Calculated properties

rubidium hafnium chloride (P3̄m1) (same cell size and shape as Rb₂TiCl₆) was studied in evGW0@r2SCAN, where its computed energy gap equals 7.27 eV.

ordered Mg₀.₄Cd₀.₆S (R3m) (under biaxial strain of +0.75% in the (0001) plane) was studied in MN15, where its computed energy gap equals 4.01 eV.

Within DFT-LDA, ZnTe (F-43m) is found to have a computed energy gap of 1.38 eV. Measurements on it find a band gap of 2.26 eV (bulk).

Within HSE03, SnCdAg₂Te₄ (I4̄2m) is found to have a computed energy gap of 0.40 eV.

vacancy-ordered double perovskite Cs2TeCl6 (Fm-3m) was studied in HSE06 hybrid DFT, where its computed energy gap equals 3.41 eV. Experimentally, it has an optical gap of 3.15 eV (powder, 300 K, UV-vis absorption).

Zn₂Ge₂P₃Sb (C2) was studied in GGA-PBEsol, where its computed energy gap equals 0.63 eV.

ZnPb₂SSe₂ (Imm2) was studied in HSEsol+SOC, where its computed energy gap equals 0.00 eV.

Within HISS, ordered Hf₀.₅Ti₀.₅N (P3̄m1) is found to have a computed energy gap of 0.00 eV.